Calculated properties

| compound | space group | system | functional | remark | result | experiment |
|---|---|---|---|---|---|---|
| Ga$_{2}$InO$_{6}$Sc | R3, No. 146 | +1.5% biaxial strain parallel to (0001), zero out-of-plane strain | DFT (r2SCAN) | - | mean electron mass 0.29 m_e | - |
| I$_{5}$Mg$_{4}$P | P$\bar{6}$2m, No. 189 | - | DFT-PBE | - | volume 35.8 Å³/atom | - |
| Li4Rh2CdPb | R3m | - | DFT-PBEsol | - | density of states within about 0.2 eV of the Fermi level 0.345 states/eV per atom | - |
| Hg2SnSe4 | I-4 | - | HSEsol | - | calculated band gap 0.85 eV | - |
| BaO$_{2}$Sn | P4mm, No. 99 | under biaxial strain of -0.75% in the (001) plane | PBE+D3 | - | energy relative to the unstrained cell 0.480 meV/atom; mean in-plane stress, positive in tension -0.564 GPa | - |
| GeSi$_{3}$ | P2$_{1}$/m, No. 11 | - | GFN1-xTB (tight binding) | doubtful: the gap is so narrow that the bands may be crossed or inverted | calculated band gap 0.08 eV | - |
| Co$_{2}$FeMn | C2/m, No. 12 | - | DFT (r2SCAN) | - | volume 11.9 Å³/atom | - |
| DyMg | Pm$\bar{3}$m, No. 221 | - | LDA (VWN) | - | density of states within about 0.2 eV of the Fermi level 8.600 states/eV per atom; mean Fermi velocity 0.437 10⁵ m/s; spin polarisation near the Fermi level -86.09 %; largest spin moment on one atom 4.681 μB | ordered moment 6 μB (powder, for Dy, neutron diffraction) |
| rock salt potassium fluoride | - | +1% [001] uniaxial strain | PBE+D3(BJ) | doubtful | hole mass (harmonic mean over directions) 2.835 m_e | - |
| cuprite red copper oxide | - | under biaxial strain of +2.4% in the (110) plane | rigid-ion Morse (force field) | without LO-TO splitting | top optical phonon 693 cm-1 | unstrained Cu2O (cuprite, Pn-3m): highest zone-centre phonon 605 cm⁻¹ (single crystal, infrared reflectance with Kramers-Kronig transformation) |
| boron nitride | P$\bar{6}$m2, No. 187 | -1% [11$\bar{2}$0] uniaxial strain | DFT (LDA) | - | lowest optical phonon at the zone centre (negative if imaginary) 65.69 cm⁻¹ | - |
| Ti3Mo2N5 | R-3m | - | PET-OMat-S (machine-learned potential) | - | lowest optical phonon at the zone centre (negative if imaginary) 94.92 cm⁻¹ | - |
| Ge5C3 | P-43m | - | DFT-PBEsol | - | bulk modulus 137 GPa | - |
| Cr$_{3}$Fe$_{3}$Sn$_{2}$ | P$\bar{6}$m2, No. 187 | +2% [0001] uniaxial strain | revTPSS | - | density of states within about 0.2 eV of the Fermi level 0.632 states/eV per atom; spin polarisation near the Fermi level 22.53 %; largest spin moment on one atom 2.334 μB | - |
| Co$_{3}$Mn$_{2}$Pt$_{3}$ | Pmm2, No. 25 | - | DFT (r2SCAN) | doubtful: it relaxed to a cell whose proportions differ from the given one's by over 8% | density of states within about 0.2 eV of the Fermi level 0.544 states/eV per atom; spin polarisation near the Fermi level -40.85 %; largest spin moment on one atom 3.838 μB | - |
| Hf2Zr2S3Se5 | - | sheet | DFT (r2SCAN) | doubtful: it includes the strain energy of another functional's geometry | energy of formation -1.65 eV/atom | - |